{"compound": "SrBiAsO6", "space_group": "P312", "system": "-2.4% biaxial strain in the (0001) plane", "method": "HSE06 hybrid DFT", "volume [Å³ per atom]": 13.8}
{"compound": "BeZnGe2As4", "space_group": "I-4", "system": "+1% uniaxial strain along [110]", "method": "DFT (PBEsol)", "volume [Å³ per atom]": 21.0}
{"compound": "ZrSiC2", "space_group": "P3m1, No. 156", "method": "AM05", "volume [Å³ per atom]": 13.1}
{"compound": "AlNbMo4", "space_group": "P-3m1", "method": "HSE06 hybrid DFT", "volume [Å³ per atom]": 15.7}
{"compound": "Al5Sb3As2", "space_group": "Cm", "system": "+2.25% biaxial strain in the (001) plane", "method": "BEEF-vdW", "volume [Å³ per atom]": 28.4}
{"compound": "SnP", "space_group": "R-3m, No. 166", "method": "BEEF-vdW", "volume [Å³ per atom]": 28.7}
{"compound": "Y2VSbO8", "space_group": "I-4m2, No. 119", "method": "PET-OMAD-S (machine-learned potential)", "volume [Å³ per atom]": 13.9}
{"compound": "LiTiPdTl", "space_group": "F-43m, No. 216", "method": "SCAN", "volume [Å³ per atom]": 15.9}
{"compound": "MgPtIn", "space_group": "I4mm, No. 107", "method": "DFT (PBEsol)", "volume [Å³ per atom]": 17.7}
{"compound": "SnS", "space_group": "P3m1, No. 156", "system": "(0001) biaxial strain, ε = +0.75%", "method": "r²SCAN+rVV10", "volume [Å³ per atom]": 27.8, "expt.": "unstrained SnS (Pnma): volume 24.54 Å³/atom (diffraction)"}
{"compound": "GaTeH", "space_group": "P-1, No. 2", "method": "r²SCAN+rVV10", "volume [Å³ per atom]": 25.4}
{"compound": "Na2FeBr4", "space_group": "Cmmm", "method": "r2SCAN meta-GGA", "volume [Å³ per atom]": 28.2}
{"compound": "Ga5N2P3", "space_group": "Imm2, No. 44", "method": "DFT (PBEsol)", "volume [Å³ per atom]": 16.2}
{"compound": "Ba2SrAg", "space_group": "P4mm, No. 99", "method": "vdW-DF3-opt2", "volume [Å³ per atom]": 43.1}
{"compound": "Al5AsSb4", "space_group": "Imm2, No. 44", "system": "at 1 gigapascals", "method": "r2SCAN meta-GGA", "volume [Å³ per atom]": 27.6}
{"compound": "Rb3ClBr2", "space_group": "P-3m1, No. 164", "system": "at 0.5 gigapascals", "method": "r2SCAN meta-GGA", "volume [Å³ per atom]": 38.4}